Simulation summary

[r2SCAN] Hf4Pt3Ag (No. 6): calculated band gap = 0.00 eV
[PBE0] Ag2HgSiS4 (No. 31), -4.5% (001) biaxial strain: calculated band gap = 2.36 eV
[r2SCAN+rVV10] Ti4ZrFe5 (P4/mmm), at 6 GPa: calculated band gap = 0.00 eV
[r2SCAN] AuSn2Sb3 (No. 8), Cm-type ordering: calculated band gap = 0.00 eV
[HSE06] Sr2CaGa2As4 (No. 12): calculated band gap = 0.40 eV
[PBEsol] Sn5C4O (R-3m): calculated band gap = 0.00 eV
[PBEsol] CuCdAlSe3 (Cm): calculated band gap = 0.22 eV
[evGW0@r2SCAN] PbHfO3 (No. 148): calculated band gap = 4.30 eV; vs experiment: PbHfO3 (perovskite, Pbam): band gap 3.4 eV (optical measurement)
[DD-RSH-CAM] Hf2TeSeH2Br2 (No. 6): calculated band gap = 2.42 eV
[r2SCAN+D4] LuAlH6 (No. 166): calculated band gap = 2.50 eV
[r2SCAN+rVV10] SnZnSeTe (No. 11): calculated band gap = 0.71 eV
[HSE06] CrCoPt2 (No. 123), +1.5% (001) biaxial strain: calculated band gap = 0.00 eV
[HSE06@PBE] B2O3-I, +1.5% [0001] uniaxial strain: calculated band gap = 8.50 eV; vs experiment: unstrained B2O3 (α, hexagonal, P3121): band gap 9.0 eV
[MS1] Hg3SnSe2Br6 (C2/m): calculated band gap = 1.70 eV
[r2SCAN-L] In3Al2Sb3As2 (No. 8), (001) biaxial strain, ε∥ = +2%, ε⊥ = 0: calculated band gap = 0.22 eV
[PBEsol] BaScTi2O6 (No. 123): calculated band gap = 0.00 eV